ordered Sn0.5Si0.5 (#24) by DFT (PBE) (remark: doubtful: the gap is so narrow that the bands may be crossed or inverted) → calculated energy band gap 0.12 eV
ZrSiCSn (Pmm2), on the lattice of GeSiCSn by DFT (PBE) → calculated energy band gap 0.00 eV
SiO2 (P6222), -3% biaxial strain in the (10-10) plane by HSE06@PBE → calculated energy band gap 7.47 eV [experiment: unstrained SiO2 (phase not stated): band gap 9.0 eV (300 K)]
PbSiGe2 (#156), -0.8% biaxial strain in the (0001) plane by DFT (PBE) → calculated energy band gap 0.00 eV
ordered Ge0.25Si0.75O2 (#12), at 4 GPa by HSE06@PBE → calculated energy band gap 6.11 eV
HfTi2Nb2N5 (R3m), +2% uniaxial strain along [0001], other dimensions held by DFT (PBE) → calculated energy band gap 0.00 eV
In3Sb2As (#21) by DFT-LDA → calculated energy band gap 0.00 eV
Ba2ZrHfO6 (#123), at 8 GPa by r2SCANh → calculated energy band gap 4.89 eV
BiSb3Se3Te3, sheet, +2% uniaxial strain in its plane, at right angles to a shortest lattice vector by DFT (PBEsol) → calculated energy band gap 0.65 eV
SnSi2O6 (#21), at 2 GPa by HSE06 hybrid DFT → calculated energy band gap 5.20 eV
In3Li5O4 (C2/m) by DFT (PBE) → calculated energy band gap 0.00 eV
petříčekite (copper diselenide), +0.8% biaxial strain in the (001) plane by DFT (PBEsol) → calculated energy band gap 0.00 eV [experiment: unstrained CuSe2 (phase not stated): band gap 0 eV (a metal, no gap)]
Cr2HfZrN4 (#10), on the lattice of Cr2HfTiN4 by revPBE → calculated energy band gap 0.00 eV
Al3As2Sb (#119), I-4m2 order by DFT-LDA → calculated energy band gap 1.05 eV
In3Ga2AlN6 (#8) by GLLB-SC → calculated energy band gap 1.39 eV
Hf4CdSnC2 (#187) by DFT-LDA → calculated energy band gap 0.00 eV
Ti6AlSiC4 (#187), +3% biaxial strain in the (0001) plane by r2SCAN+D3(BJ)-ATM → calculated energy band gap 0.00 eV
SnGe4Si (#156) by AM05+SOC → calculated energy band gap 0.00 eV
TiTa7Al2C6 (#156), -1% biaxial strain in the (0001) plane by r2SCAN+rVV10 → calculated energy band gap 0.00 eV
mercuric sulfate (#216) by DFT (PBE) → calculated energy band gap 1.51 eV [experiment: HgSO4 (Pmn21): band gap 4.13 eV (298 K, UV-Vis-NIR transmittance)]
lithium hexafluorobismuthate (#148) by HSE06@PBE → calculated energy band gap 5.06 eV
ZrGe3O8 (#21), -3% biaxial strain in the (100) plane, other dimensions held by HSE06@PBE → calculated energy band gap 4.82 eV
InGaPSb (#160), +2.25% shear strain between [0001] and [1-100] by DFT-LDA → calculated energy band gap 0.00 eV
Y2VPO8 (#119), -2% biaxial strain in the (001) plane by DFT-LDA → calculated energy band gap 2.86 eV